Q: What does HSE06 hybrid DFT give for Ba incorporated on the Ta sublattice in ferroelectric LiTaO3 (1 out of 8) (remark: doubtful)?
A: The calculated largest spacing between adjacent energy levels near the Fermi level is 2.434 eV.
Experiment gives undoped LiTaO3 (R3c) a band gap of 4.7 eV.

Task: estimate the r2SCAN+rVV10 result for a neutral As self-interstitial in As2OS2 (P1) (30 atoms per supercell).
Answer: calculated largest spacing between adjacent energy levels near the Fermi level 0.851 eV and calculated highest occupied to lowest unoccupied eigenvalue gap 0.000 eV

Q: What does HSE12s+SOC give for the (100) surface plane of ZrIr2In (I4/mmm) (8.6 Å thick)?
A: The WF is 4.12 eV.

Q: What does SevenNet-0 (machine-learned potential) give for CoTi2Se4 (C2/m)?
A: The average volume per atom is 18.4 Å³/atom.

Q: What does r2SCAN meta-GGA give for Ga incorporated on the Si sublattice (site 2 of 2) in MoSi7C8 (I-4m2) (1 out of 14)?
A: The a-axis lattice constant is 6.271 Å, the cell length c is 8.869 Å, the average distance from the dopant site to its 4 nearest neighbors is 2.014 Å and the relative change in mean atomic volume is 0.568 %.

Q: What does PET-OMat-S (machine-learned potential) give for V4Pd3AuNi16 (P-43m)?
A: The E_form is -0.10 eV/atom.

Q: What does TPSSh give for a neutral Ga-on-In antisite defect (next to 2 P and 2 Sb) in In2Ga3P2Sb3 (Cm) (30 atoms per supercell)?
A: The calculated largest spacing between adjacent energy levels near the Fermi level is 0.544 eV and the calculated highest occupied to lowest unoccupied eigenvalue gap is 0.544 eV.

Task: estimate the PET-OMat-S (machine-learned potential) result for a neutral La vacancy defect (10-fold site) in La2Cu2P3 (P-1) (28-atom supercell, referenced to the pure elements).
Answer: E_f 4.64 eV

Q: What does GGA-PBEsol give for Sn incorporated on the Ta sublattice (site 2 of 3) in Ta6Mo (I4/mmm) (1 out of 30)?
A: The density of states N(E) averaged over approximately E_F ± 0.4 eV is 1.028 states/eV per atom.

Task: estimate the HSE06 hybrid DFT result for Ag substituting for Pd (site 2 of 4) in HfPd9Zn2 (P4/mmm) (1 in 36).
Answer: density of states N(E) averaged over approximately E_F ± 0.4 eV 0.564 states/eV per atom

Task: estimate the SOGGA result for a neutral Pb vacancy defect in La5Pb3Sb (P63/mcm) (36 atoms per supercell).
Answer: density of states N(E) averaged over approximately E_F ± 0.4 eV 0.945 states/eV per atom

Task: estimate the HSE06 hybrid DFT result for the (110) surface plane of wolframite-type MgMoO4 (10.9 Å thick).
Answer: mean nearest-neighbor separation 1.817 Å, height difference between the highest and lowest nuclei in the film 11.21 Å and minimum nearest-neighbour distance 1.714 Å

Task: estimate the GGA-PBEsol result for SrLa7 (Immm).
Answer: density of states N(E) averaged over approximately E_F ± 0.2 eV 1.559 states/eV per atom, G_VRH 13.38 GPa, Young's modulus E in the Hill approximation 33.96 GPa, Poisson's ratio ν_H in the Hill approximation 0.269, aggregate compressional wave velocity V_P 2.635 km s⁻¹ and transverse elastic wave velocity in the polycrystal 1.482 km s⁻¹

Task: estimate the r2SCAN meta-GGA result for the (10-11) surface of RuRh4 (R-3m) (4.6 Å film).
Answer: WF 5.04 eV

Task: estimate the r2SCAN meta-GGA result for La2Cu2O5 (Pbam).
Answer: a-axis lattice constant 5.438 Å, length of lattice vector b 10.50 Å, cell length c 3.894 Å, theoretical density 7.242 g/cm3, mean nearest-neighbor separation 2.034 Å and minimum nearest-neighbour distance 1.897 Å
When La2Cu2O5 (Pbam) is measured, a = 5.546, b = 10.472, c = 3.88 Å (296 K, diffraction, on the paper's own axes).

Q: What does r2SCAN+rVV10 give for a neutral Cr vacancy defect in La2ZnCrO6 (R-3) (40-atom supercell, referenced to the pure elements)?
A: The E_f is 9.11 eV.